Simulation summary

Crystal & Symmetry & System & experimental value & Theory & Remark & Result \\
\hline
B1 titanium monocarbide & - & - & bulk modulus = 240 GPa & LDA & - & bulk modulus 283 GPa \\
pseudocubic Si3P4 & P-43m & - & - & r2SCAN & - & net magnetic moment μ 0.00 Bohr magnetons per atom \\
tetragonal Ge₄Mn₄ThY & P4/mmm & - & - & r2SCAN & - & rigidity modulus 59 GPa; E-modulus 145 GPa \\
orthorhombic Ca₂CdP₂ & Cmc2₁ & - & - & optB86b-vdW & - & net magnetic moment μ 0.00 Bohr magnetons per atom \\
Sr2AuBi & Fm-3m & - & - & HSE06 & - & computed smallest valence-to-conduction band separation at the same k-point 0.67 eV; computed band gap with SOC 0.39 eV \\
CaGa & Cmcm & (010) surface & - & r2SCAN & - & non-dissociative NH₃ adsorption energy with the r2SCAN functional -0.73 eV \\
orthorhombic rubidium trisulfide (Rb₂S₃) & Cmc2₁ & - & - & r2SCAN+rVV10 & - & bulk modulus 19 GPa \\
tetragonal ordered CdTe₀.₂₅Se₀.₅S₀.₂₅ & I4̄2m & - & - & NEVPT2 & - & ligand-field excitation energy to the ⁴T_1(F) state of cobalt(II) 0.643 eV; Co²⁺ ⁴A_2 → ⁴T_1(P) transition energy 2.24 eV \\
monoclinic ordered CdSnSb₀.₅P₁.₅ & C2 & (101) surface & - & r2SCAN+rVV10 & - & IE (semilocal DFT) 5.15 eV; semilocal EA 4.68 eV \\
orthorhombic Sn₂Ti & Fddd & - & - & r2SCAN & - & density 7.04 g/cc; decomposition energy ΔEd (compound minus competing phases) 42 meV/atom; cohesive energy Ec 3.95 eV atom⁻¹; DOS at the Fermi level 0.67 per eV per atom \\
cubic InIr₂Sc & Fm3̄m & - & - & r2SCAN & - & net magnetic moment μ 0.00 Bohr magnetons per atom \\
monoclinic Ag₃NiO₆ & P2/m & - & - & r2SCAN & - & formation energy -0.23 eV atom⁻¹ \\
GdPdIn & P-62m & (11-21) surface & - & r2SCAN & - & surface formation energy 1.10 J/m² \\
monoclinic CoSc₂Si₂ & C2/m & - & - & r2SCAN & the magnetic order is undecided & largest local moment 0.70 μB; magnetization 0.06 T; unsigned degree of spin polarisation at EF 36 %; energy advantage of parallel spin alignment over the best alternative arrangement -2 meV per magnetic atom \\
orthorhombic AuMgSr & Pnma & - & - & r2SCAN & - & formation energy -0.64 eV atom⁻¹ \\
orthorhombic BNaO₄Ti & Pnma & - & - & r2SCAN & - & formation energy -2.75 eV atom⁻¹ \\
CdAlSbS & Cc & - & - & r2SCAN+rVV10 & - & density 4.59 g/cc; decomposition energy ΔEd (compound minus competing phases) 66 meV/atom; cohesive energy Ec 3.26 eV atom⁻¹ \\
tetragonal ordered InSb₀.₇₅P₀.₂₅ & I4̄2m & - & - & HSE06 & - & computed smallest valence-to-conduction band separation at the same k-point 0.51 eV; computed band gap with SOC 0.31 eV \\
tetragonal ordered Mg₀.₄Hg₀.₂Zn₀.₄Se & I4̄m2 & - & - & r2SCAN+rVV10 & - & lowest E_f (antisite pair) -0.04 eV \\
orthorhombic Au₂In₂Sr & Pnma & - & - & r2SCAN & - & formation energy -0.64 eV atom⁻¹ \\
orthorhombic GaScTe₃ & Cmc2₁ & - & - & rev-vdW-DF2 & - & net magnetic moment μ 0.00 Bohr magnetons per atom \\
Ta2WB2 & P4/mbm & (111) surface & - & r2SCAN & - & surface formation energy 3.71 J/m² \\
Hg4CdTeS4 & I-4m2 & - & - & r2SCAN+rVV10 & - & cell volume per atom 27.2 Å³ per atom \\
hexagonal tricopper silicide (Cu₃Si) & P6₃/mmc & C at an interstitial site & - & r2SCAN & - & binding energy for single-C insertion -3.02 eV; excess volume of the cell with one added C atom over the pristine cell 9.1 Å^3; total magnetic moment of the cell with one extra C atom relative to the pristine cell 0.00 μB \\
MgSbF5 & C2/c & - & - & r2SCAN & - & optical dielectric constant calculated with r2SCAN 2.43 \\
orthorhombic B₂Cr₂Si & Cmmm & - & - & r2SCAN & - & cell volume per atom 8.8 Å³ per atom \\
SrCaPb & Pnma & (100) surface & - & r2SCAN & - & surface formation energy 0.62 J/m² \\
tetragonal N₄OTi₄ & I4/m & - & - & r2SCAN+rVV10 & - & density 4.87 g/cc; decomposition energy ΔEd (compound minus competing phases) 29 meV/atom; cohesive energy Ec 6.78 eV atom⁻¹; DOS at the Fermi level 0.24 per eV per atom \\
Ag4Cu4Al8OTe15 & P1 & - & - & HSEsol & - & computed E_gap 2.17 eV \\
CsGaS₂-mC16 & - & - & volume = 30.83 Å³/atom (diffraction) & r2SCAN & - & cell volume per atom 31.6 Å³ per atom \\
orthorhombic Mg₃Pt₅ & Cmmm & - & - & r2SCAN+rVV10 & - & density 14.34 g/cc; decomposition energy ΔEd (compound minus competing phases) 3 meV/atom; cohesive energy Ec 5.25 eV atom⁻¹; DOS at the Fermi level 0.48 per eV per atom \\
monoclinic ordered AuTe₀.₅S₀.₅ & Cm & neutral S vacancy, sulfur-rich environment & - & r2SCAN+rVV10 & - & E_f 1.57 eV \\